At the GGA-PBE level, InB3P4 (space group P-43m) shows a lowest optical phonon frequency at Γ (imaginary shown as negative) of 129.1 cm-1.
At the GGA-PBEsol level, EuGaO3 (space group C2/m) shows a net magnetic moment μ of 1.20 μB/atom.
According to GGA-PBE, Ru2SnSeS2 (space group Pc) has a volume of 18.2 Å^3/atom.
At the GGA-PBEsol level, tetragonal SrRuO₃ (space group No. 140) shows a volumetric mass density of 6.596 g/cm³, a mean NN distance of 2.086 angstrom, a length of lattice vector a of 5.489 angstrom, a lattice constant c of 7.911 angstrom and a smallest separation between any ruthenium atom and another atom of 1.973 angstrom. Experiment gives SrRuO3 (orthorhombic, Pnma) a density of 6.484 g/cm³.
According to PET-MAD-S 1.6 (machine-learned potential), In₄ScAl₃N₈ (space group No. 8) has a bulk modulus of 163 GPa.
At the LDA level, HgZn₂PBi (space group No. 99) shows a heat of formation of 0.14 eV/atom.
At the HSE06@PBE level, YNbO4 (space group P-4m2) shows a calculated lowest direct band-gap energy E_dir of 4.097 eV. In the lab, YNbO4 (monoclinic fergusonite, C2/c) shows a band gap of 4.56 eV (powder, 300 K, diffuse reflectance).
According to r²SCAN, TaNb₂VO₁₀ (space group No. 6) (at p = 1.5 GPa) has a longest Ta–neighbour distance in the first coordination sphere of 2.135 angstrom and a volumetric strain of -1.322 %.